Q: What does HSE give for orthorhombic CoNi₇B₄ [Cmm2]?
A: The magnetic moment is 0.3 μB per atom.

Task: estimate the r2SCANh result for cubic Cs₂NaInCl₆ [Fm3̄m].
Answer: calculated band gap 4.5 eV
Experimentally, Cs2NaInCl6 (Fm-3m) has an optical gap of 4.9 eV (powder, UV-vis absorption).

Q: What does HSE06+BSE give for rhombohedral BaTl₂MoWO₈ [R3m]?
A: The binding energy of the lowest direct exciton is 1.423 eV, the energy of the lowest bright exciton is 3.912 eV and the refractive index at 589 nm with excitons is 2.142.

Task: estimate the GGA-PBEsol result for orthorhombic IrCo₂Cu₂Al [Imm2] (at 12 GPa).
Answer: lattice constant a 4.061 Å, lattice constant b 4.837 Å, lattice constant c 7.031 Å, density 11.16 g/cm³, mean distance to the nearest neighbour 2.362 Å and shortest distance from Al to its first shell of neighbours 2.352 Å